Si₃C in #160, uniaxially strained by -1.5% along [11̄00]; PBE; atomic volume: 15 Å3/atom
manganese orthotellurate (Mn₃TeO₆) in #146; MACE-MPA-0 (machine-learned potential); lowest optical phonon frequency at Γ (imaginary shown as negative): 123.0 cm^-1
sodium thioantimonate (Na₃SbS₄) in #217; PBEsol; atomic volume: 22 Å3/atom [experiment: Na3SbS4 (P-421c): volume 23.39 Å³/atom (diffraction)]
Mn3AlC in Pm-3m, -0.8% uniaxial strain along [110]; revPBE; magnetization M: 0.8 μ_B/atom [experiment: unstrained Mn3AlC (cubic perovskite, Pm-3m): saturation moment per atom 0.75 μB]
GeSi2N4 in Cc; PBEsol+D3(BJ); calculated energy gap: 3.2 eV
Zr₂Se₃Te, ultrathin sheet; vdW-DF2; electronic density of states near the Fermi level (within about 0.2 eV): 0.178 states/eV per atom
In₂GaNAs₂ in #156, at 3 GPa; PET-OMAD-S (machine-learned potential); atomic volume: 21 Å3/atom
HfTa2C3 in I4/mmm, +1.6% uniaxial strain along [100]; PBEsol; electronic density of states near the Fermi level (within about 0.2 eV): 0.289 states/eV per atom; total energy per atom referenced to zero strain: 4.130 meV per atom; σ_uniaxial (tensile > 0): 7.277 GPa
La₂MoAl₈ in #123; r2SCAN+rVV10 (remark: doubtful: it includes the strain energy of another functional's geometry); ΔEf: -0.2 eV atom⁻¹
Ag in C2/m, -1.2% biaxial strain in the (001) plane; rVV10; electronic density of states near the Fermi level (within about 0.2 eV): 0.276 states/eV per atom; mean Fermi speed: 13.90 10⁵ m/s; total energy per atom referenced to zero strain: 1.465 meV per atom; average in-plane stress (tensile positive): -1.047 GPa
TaW₄Ge₃Si₇ in #8; PBEsol; mean bond length between the Ta site and its 10 nearest neighbours: 2.658 Å
Al₂NP in #160; PET-OMAD-S (machine-learned potential); ΔEf: -0.7 eV atom⁻¹
Mo₂STe₃ in #44, biaxial ε∥ = +1%, (010) plane; optB88-vdW; total energy per atom referenced to zero strain: 2.522 meV per atom; average in-plane stress (tensile positive): 1.566 GPa
LaNiGa₂ in #65; LAK; atomic volume: 21 Å3/atom
zirconium disulfide (ZrS₂), ultrathin sheet, same cell size and shape as SnS₂; LDA; IP: 6.5 eV
GaAlO₃ in #148, at 3 GPa; PBEsol; atomic volume: 9 Å3/atom